Simulation summary

With HSE06 hybrid DFT, we obtain for Zn₂InPN₄ [I4̄, #82] a cell volume per atom of 12 A^3/atom.

With r2SCAN meta-GGA, we obtain for elemental silicon (Si) [I4/mmm, #139] a cell volume per atom of 14 A^3/atom. Experimentally, Si (Fd-3m) has a volume of 20.02 Å³/atom (diffraction).

With PET-MAD-S 1.6 (machine-learned potential), we obtain for Cu₂CdSiS₃Te [Cm, #8] a cell volume per atom of 21 A^3/atom.

Calculations on Mg₄In₄Ge [Cm, #8] with r2SCAN meta-GGA yield a cell volume per atom of 23 A^3/atom.

Calculations on Pd₇In [I4/mmm, #139] with MACE-MPA-0 (machine-learned potential) yield a cell volume per atom of 16 A^3/atom.

With SevenNet-l3i5 (machine-learned potential), we obtain for NbCr₃Al₂C₂ [P3m1, #156] a cell volume per atom of 12 A^3/atom.

Calculations on Ca₂Cu₂Zn [Immm, #71] with r2SCAN meta-GGA yield a cell volume per atom of 21 A^3/atom.

With r2SCAN meta-GGA, we obtain for Al₆AsN₅ [P31m, #157] a cell volume per atom of 12 A^3/atom.

With GGA-PBEsol, we obtain for Y₂WMoSi₂C [Cm, #8] (+2% [001] uniaxial strain) a cell volume per atom of 17 A^3/atom.

Calculations on NbNi₂ [Immm, #71] with r²SCAN+rVV10 yield a cell volume per atom of 13 A^3/atom.

With r²SCAN+D3(BJ)-ATM, we obtain for ZrMoSi2C4 [P3m1] (P3m1 order with 20% unlike pairs) a cell volume per atom of 12 A^3/atom.

With HSE06 hybrid DFT, we obtain for K₂CdSiTe₄ [I4̄2m, #121] (biaxial ε∥ = +3%, (110) plane) a cell volume per atom of 35 A^3/atom.

Calculations on Ir₄Rh₅Ni [P4/mmm, #123] (-1.5% [001] uniaxial strain) with MACE-MPA-0 (machine-learned potential) yield a cell volume per atom of 14 A^3/atom.

With TPSS, we obtain for Pb₂ScBiO₆ [R3̄, #148] a cell volume per atom of 14 A^3/atom.

With GGA-PBEsol, we obtain for BaNa₆Sb [R3̄m, #166] a cell volume per atom of 36 A^3/atom.

With r2SCAN meta-GGA, we obtain for Cu₂SnTe₃ [Imm2, #44] (biaxial ε∥ = +1.5%, (010) plane) a cell volume per atom of 29 A^3/atom.